DFT results

ZnTe(110), t_film = 10.7 Å; HSE06@PBE; calculated VBM–CBM gap 2.55 eV; vs measured: bulk ZnTe (F-43m): band gap 2.39 eV (2 K)
TiO₂(B) (C2/m); r2SCAN+rVV10; calculated VBM–CBM gap 3.25 eV; vs measured: band gap 3.0 eV (TiO2 (B), n-type)